Calculated properties

crystal  symmetry  system  functional  volume per atom [A^3/atom]  experiment
AlGa5N6  Cmmm, no. 65  (001) biaxial strain, ε = -2%  MACE-MPA-0 (machine-learned potential)  9.3  -
Pt2Ag5  C2/m  -  r²SCAN  16.6  -
wurtsalt ZnZrN2  P3m1  -  r²SCAN+D3(BJ)-ATM  12.2  -
chalcopyrite AgGaSe2  I-42d  at 3 GPa  r²SCAN  23.7  AgGaSe2 (I-42d) at ambient pressure: volume = 24.42 Å³/atom (diffraction)
In2LiRh  Fm-3m, no. 225  -  r²SCAN+SOC  16.9  -
HfPtZn2  F-43m, no. 216  -  HSE  16.1  -
Cr4Ru  I4/m, no. 87  (001) biaxial strain, ε = +1%  r²SCAN  12.0  -
TaGeSi  F222  -  r²SCAN  15.4  -
Au4PdSr  F-43m, no. 216  -  LAK  21.8  -
HfO8Sn3  Cmmm, no. 65  -  r²SCAN  12.2  -
Hg2Mg3S6Zn  Cm, no. 8  -  GGA-PBEsol  22.9  -
Cs2HgI  Cmcm, no. 63  -  r²SCAN+SOC  55.9  -
Zr2SnS2Se4  P3m1  -  r²SCAN+D3(BJ)  24.7  -
InN4ScZr2  Cmmm, no. 65  -  MACE-MPA-0 (machine-learned potential)  12.2  -
Mo3Ru  P4/mmm  -  OFR2  15.0  -
Rb2CuAuC4  Pmmm  at 1.5 GPa  HSE  24.6  -
beta-Mg2O7P2  C2/m, no. 12  -  optB88-vdW+U  10.8  volume = 10.69 Å³/atom (diffraction)
CaZrN2  R-3m  -0.5% biaxial strain in the (0001) plane  GGA-PBEsol  12.9  -
zinc-blende BP  F-43m  -3.6% uniaxial strain along [001]  PET-OMAD-S (machine-learned potential)  11.3  unstrained BP (F-43m): volume = 11.77 Å³/atom (diffraction)
Au2Ga2HfIr2Ti  P-4m2, no. 115  -  HSE  16.0  -
MgCuAl  Imma  at 15 GPa  r²SCAN  13.7  -
Sc2GeTe4  C2/m  -  GGA-PBEsol  28.6  -
AgBr2Li4N  R-3m, no. 166  -  HSE  16.3  -
Cd2Hg2Te7Zn3  R3m, no. 160  -  r²SCAN+rVV10  31.8  -